TM run on Ba3Mg3AsP2H3 (No. 146) finished: atomic volume = 20.8 Å^3/atom
HISS run on tantalum vanadium selenide (Ta5VSe4) (No. 65) finished: calculated band-gap energy = 0.00 eV
MACE-MPA-0 (machine-learned potential) run on InGa3Sb3As (No. 25), uniaxial [100] strain of +0.75% finished: atomic volume = 29.8 Å^3/atom
DFT (PBEsol) run on barium scandium copper selenide (BaScCuSe3) (No. 63) finished: E_f = -1.53 eV atom⁻¹
HSE06 hybrid DFT run on tungsten silicide (W3Si4) (No. 139) finished: density of states N(E) averaged over approximately E_F ± 0.2 eV = 0.161 states/eV per atom, Hill shear modulus = 198.6 GPa, Hill-averaged Young's modulus = 472.9 GPa, elastic constant C11 = 427.2 GPa, elastic constant C12 = 167.8 GPa, elastic constant C13 = 145.4 GPa
TPSS run on BaCa3H4N4 (No. 107) finished: electron effective mass m* = 0.32 m_0
r²SCAN+D3(BJ) run on GaSeCl (No. 11) finished: lowest zone-center optical phonon frequency (negative if imaginary) = 59.49 1/cm
DFT (PBEsol) run on CsPbBiCl6 (P312) finished: average electronic part of the relative permittivity = 3.107, mean long-wavelength refractive index = 1.763, extraordinary minus ordinary refractive index = -0.183
HSE06 hybrid DFT run on Sr-Ti-Ir-In compound SrTiIrIn (No. 216) finished: calculated band-gap energy = 1.00 eV
EAM (force field) run on Pt-Ag compound PtAg8 (No. 139) finished: Hill shear modulus = 34.70 GPa, Hill-averaged Young's modulus = 93.68 GPa, elastic constant C11 = 156.2 GPa, elastic constant C12 = 57.63 GPa, elastic constant C13 = 93.61 GPa, elastic constant C33 = 135.6 GPa
rigid-ion Morse (force field) run on magnesium zinc oxide (MgZn7O8) (No. 156), -1.5% equibiaxial strain in (0001) finished: E_strain = 3.153 meV per atom, average of the two in-plane principal stresses (tension taken as positive) = -2.965 GPa
DFT-LDA run on Sc-Zr-Ti-Co compound Sc3Zr2TiCo6 (No. 65) finished: net magnetic moment μ = 0.00 Bohr magnetons per atom
DFT (PBEsol) run on Ni-Sn compound NiSn (No. 194) finished: atomic volume = 16.8 Å^3/atom; vs experiment: volume = 18.18 Å³/atom (diffraction)
HSE06 hybrid DFT run on In2Al2PSb3 (No. 160), -1% equibiaxial strain in (0001) finished: calculated band-gap energy = 0.00 eV
WC run on Ba3Au2Cd2As4 (P-3m1) finished: atomic volume = 26.6 Å^3/atom
r2SCAN meta-GGA run on TiTaAl (P63/mmc) finished: 300 K lattice-scattering resistivity in the basal plane = 37.61 micro-ohm cm, ρ_c (phonon-limited, 300 K) = 24.79 micro-ohm cm, electron-phonon coupling parameter = 0.194, electron MFP at 300 K = 8.837 nm
WC run on AgAl2O3I (No. 8) finished: density of states N(E) averaged over approximately E_F ± 0.2 eV = 0.076 states/eV per atom
HISS run on Sr6Bi3I2Br (C2/m) finished: m_h* (harmonic average over directions) = 0.429 m_0, Hill shear modulus = 12.68 GPa, Hill-averaged Young's modulus = 31.97 GPa, highest phonon frequency at q = 0 for the cell used in the calculation = 135.3 1/cm, E_mix (ref. Sr2BiI and Sr2BiBr, both R-3m) = 3.949 meV per atom, VRH Poisson's ratio = 0.260
DFT (PBEsol) run on AlGa2P2Sb (No. 8), +2% biaxial (100) strain at constant perpendicular cell length finished: E_strain = 9.515 meV per atom, average of the two in-plane principal stresses (tension taken as positive) = 3.219 GPa
DFT (PBEsol) run on Ag2CdGeSe2Te2 (No. 5), uniaxial [010] strain of -0.5% (remark: doubtful: the gap is so narrow that the bands may be crossed or inverted) finished: calculated direct band gap = 0.075 eV
BEEF-vdW run on ZrTiAu8 (P4/m) finished: atomic volume = 18.4 Å^3/atom
DFT (PBEsol) run on hafnium tantalum niobium carbide (HfTaNbC3) (No. 156) finished: atomic volume = 11.4 Å^3/atom
vdW-DF-cx run on HfSeH2 (No. 160) finished: compression modulus = 118 GPa
PBEsol+DMFT run on TiWS2Te2 (No. 187), uniaxial [11-20] strain of -1% finished: largest screened d-shell local moment in the paramagnetic phase = 0.148 μ_B, largest unscreened (instantaneous) d-shell local moment = 1.452 μ_B, quasiparticle mass enhancement factor m*/m_b = 1.096
HSE06 hybrid DFT run on Ca2NBr (R3m) finished: calculated band-gap energy = 3.56 eV
r2SCAN meta-GGA run on La-Cu-Ga compound LaCu2Ga3 (No. 191), +1.6% biaxial (10-10) strain at constant perpendicular cell length (remark: without LO-TO splitting) finished: highest optical phonon frequency at Γ = 231 1/cm
PET-OMat-S (machine-learned potential) run on Ti4AuC2Sb (P-6m2) (remark: without LO-TO splitting) finished: highest optical phonon frequency at Γ = 595 1/cm
WC run on Fe-Ga compound FeGa (No. 221) finished: atomic volume = 11.9 Å^3/atom; vs experiment: FeGa (R-3m): volume = 13.33 Å³/atom (diffraction)
DFT (PBEsol) run on Mg-Ta-Cu compound MgTaCu2 (No. 123) finished: compression modulus = 120 GPa
MN12-SX run on 1T-PtS2 finished: calculated band-gap energy = 1.44 eV; vs experiment: band gap = 0.95 eV
DFT (PBEsol) run on Sn3Si2Ge (No. 44), -0.5% equibiaxial strain in (001) finished: E_strain = 0.437 meV per atom, average of the two in-plane principal stresses (tension taken as positive) = -0.510 GPa
r²SCAN+SOC run on In2Ga2As3Sb (No. 38), cell parameters taken from In2Ga2P3Sb finished: calculated band-gap energy = 0.00 eV